DFT results

crystal; symmetry; system; theory; remark; heat of formation [eV/atom]; observed
tetragonal SrAl2SnO6; P4/mmm; -; r2SCAN meta-GGA; -; -2.5; -
trigonal Sn6O; P-31m; -; WC; -; -0.2; -
BeZn3S4; P3m1; -; PET-MAD-S 1.6+D3(BJ) (machine-learned potential); -; -1.1; -
hexagonal Mn2SnSi; P-6m2; -; DFT-LDA; doubtful: it includes the strain energy of another functional's geometry; 0.0; -
hexagonal SbB5N6; P-6m2; -; PET-OMat-S (machine-learned potential); doubtful: it includes the strain energy of another functional's geometry; 0.7; -
tetragonal Zn3S2Te; I-4m2; -; r2SCAN+D3(BJ); -; -0.8; -
Cu3Au-type VPt3; -; -; PET-OMat-S (machine-learned potential); -; -0.4; VPt3 (I4/mmm): formation enthalpy -110 kJ/mol (direct synthesis calorimetry at 1473 K)
orthorhombic SnSiGe2O8; Imm2; -; LAK; doubtful: it includes the strain energy of another functional's geometry; -2.1; -
DyCo3Ni4O12; Im-3; -; PBE+U; -; -1.4; -
cubic SnIn; Fd-3m; -; r2SCAN meta-GGA; doubtful: it includes the strain energy of another functional's geometry; 0.1; -
rhombohedral LaV2BiO6; R32; -; GGA-PBEsol; -; -2.4; -
BaPbO3; Imma; -; SevenNet-l3i5 (machine-learned potential); -; -1.7; -
hexagonal CdIn2SnO6; P-6m2; -; GGA-PBEsol; -; -1.3; -
SnNbTe4; P-6m2; -; PET-MAD-S 1.6 (machine-learned potential); doubtful: it includes the strain energy of another functional's geometry; -0.2; -
hexagonal VNiSi; P-62m; -; PET-OMat-S (machine-learned potential); not the ground state; -0.5; -
Ba2TiRuO6; Fm-3m; started as I4/m; SevenNet-l3i5 (machine-learned potential); -; -2.4; -
orthorhombic ScB2N3; Amm2; -; revPBE; doubtful: it includes the strain energy of another functional's geometry; -0.9; -
monoclinic GeSi5N8; Pm; -; PET-MAD-S 1.6 (machine-learned potential); -; -1.1; -
monoclinic AlSbP2Cl2; P2/m; -; PET-MAD-S 1.6 (machine-learned potential); -; -0.4; -
NaLiTa2O6; R32; -; GGA-PBE; doubtful: it includes the strain energy of another functional's geometry; -2.7; -
tetragonal CaSrZr2O6; P4/mmm; -; MACE-MPA-0 (machine-learned potential); -; -3.3; -
tetragonal Ru2N; P4_2/mnm; -; rSCAN; doubtful: it includes the strain energy of another functional's geometry; 0.4; -
orthorhombic Ba3SrSn2O8; Amm2; -; MACE-MPA-0 (machine-learned potential); -; -2.5; -
monoclinic Sn9C; Cm; -; WC; doubtful: it includes the strain energy of another functional's geometry; 0.3; -
orthorhombic SeMoO6; Amm2; -; GGA-PBE; doubtful: it includes the strain energy of another functional's geometry; -0.9; -
orthorhombic NiAg2Al5; Pmm2; -; GGA-PBEsol; -; -0.1; -
Mg3CdZn2O6; P3m1; -; SevenNet-l3i5 (machine-learned potential); -; -1.9; -
cubic Na3NbS4; I-43m; -; PET-OMat-S (machine-learned potential); -; -1.1; -
tetragonal MoFe; P4/mmm; -; r2SCAN meta-GGA; doubtful: it includes the strain energy of another functional's geometry; 0.2; -
trigonal AsAl3B2N6; P3m1; -; rev-vdW-DF2; -; -0.7; -
tetragonal CsRbCa2I6; P4/mmm; -; GGA-PBEsol; -; -1.8; -
tetragonal La2AgCuAs4; P-4m2; -; GGA-PBEsol; -; -0.8; -